When H2AsPZrO6 (P3m1, No. 156) is calculated with HLE17 (remark: doubtful), the conduction-band effective mass is 1.37 m₀. We ran SevenNet-l3i5 (machine-learned potential) on NaCuF2 (R-3m, No. 166) and found that its ΔHf is -1.95 eV/atom. When Ba3OS2 (P-3m1) (+2.4% uniaxial strain along [1-100]) is calculated with DFT-HSE06, the cell volume per atom is 28.7 A^3/atom. We ran r²SCAN+D3(BJ) on Ag5Sn (P-62m) (+2% biaxial strain in the (0001) plane) and found that its DOS within ~0.2 eV of EF is 0.317 states/eV per atom and its mean in-plane stress σ∥ (positive = tensile) is 3.214 GPa. We ran DFT (LDA) on PbSnAs2 (I-42d, No. 122) and found that its calculated energy band gap is 0.00 eV. When In3PSb2 (Pmm2, No. 25) is calculated with DFT-PBEsol, the Debye temperature ΘD from the average sound velocity is 217.0 K. We ran DFT-r2SCAN on ZrWGe2Si2 (C2/m, No. 12) and found that its bulk resistivity at room temperature is 18.7 μΩ·cm. When ScAl4Sb3P2 (P1, No. 1) is calculated with TASK, the hole conductivity effective mass (directional harmonic mean) is 0.724 m₀. When Y4PbGe7 (Cm) is calculated with MACE-MPA-0 (machine-learned potential), the cell volume per atom is 22.9 A^3/atom. When TiMoS2Se2 (P-6m2, No. 187) is calculated with GFN1-xTB (tight binding) (remark: doubtful: it relaxed to a cell whose proportions differ from the given one's by over 8%; without LO-TO splitting), the ω_max(Γ) is 343 cm-1. We ran PET-MAD-S 1.6 (machine-learned potential) on Hg2MgSe2Te (I-4m2, No. 119) and found that its maximum phonon frequency at Γ (simulation cell) is 276.3 cm-1. When ordered Ba5Sb0.5P3.5 (C2, No. 5) is calculated with PET-OMAD-S (machine-learned potential), the shear sound speed (polycrystalline) is 1.738 km/s and the Debye temperature ΘD from the average sound velocity is 181.2 K. We ran DFT-PBEsol on Na2AsPS4 (P1, No. 1) and found that its maximum phonon frequency at Γ (simulation cell) is 499.9 cm-1, its enthalpy of mixing ΔH_mix from the Cc end members NaAsS2 and NaPS2 is -0.477 meV/atom, its Voigt–Reuss–Hill shear modulus is 8.84 GPa, its E_VRH is 22.95 GPa, its Poisson's ratio from the Hill-averaged bulk and shear moduli is 0.297 and its longitudinal sound velocity vl (polycrystalline) is 3.454 km/s. When Ca6SnPbNF (F-43m, No. 216) is calculated with DFT (LDA), the ΔHf is -1.58 eV/atom. When GaAl4P5 (I-4) (+1.6% biaxial strain in the (001) plane, other dimensions held) is calculated with DD-RSH-CAM, the calculated direct band gap is 2.957 eV. We ran DFT-HSE06 on CuIn (P63/mmc, No. 194) (+3% [1-100] uniaxial strain) (remark: doubtful: the k-mesh, or the interpolation on it, may be too coarse) and found that its lowest zone-center optical phonon frequency (negative if imaginary) is 100.2 cm-1. When MgZrAuAg (F-43m, No. 216) is calculated with PET-OMat-S (machine-learned potential), the lowest zone-center optical phonon frequency (negative if imaginary) is 77.20 cm-1. We ran DFT-r2SCAN on Pb2CuS3 (Immm, No. 71) (remark: without LO-TO splitting) and found that its ω_max(Γ) is 311 cm-1. When CaN2Cl2 (C2/m, No. 12) is calculated with optB86b-vdW, the ΔHf is -1.60 eV/atom. When Hf2NbBi (P4/mmm, No. 123) is calculated with rVV10, the cell volume per atom is 22.3 A^3/atom. When ZnMnP (P4/nmm, No. 129) is calculated with DFT-PBEsol (remark: doubtful: it relaxed to a cell whose proportions differ from the given one's by over 8%), the cell volume per atom is 12.8 A^3/atom. When Pb2MnO3 (Immm, No. 71) is calculated with DFT-r2SCAN (remark: not the ground state), the lowest zone-center optical phonon frequency (negative if imaginary) is -109.3 cm-1. We ran DFT (LDA) on NaH (P63/mmc) and found that its cell volume per atom is 13.0 A^3/atom. When NaH (Fm-3m) is measured, the volume is 14.53 Å³/atom (diffraction). We ran PET-MAD-S 1.6 (machine-learned potential) on AlNb2W3 (P4/mmm, No. 123) (remark: without LO-TO splitting) and found that its ω_max(Γ) is 325 cm-1.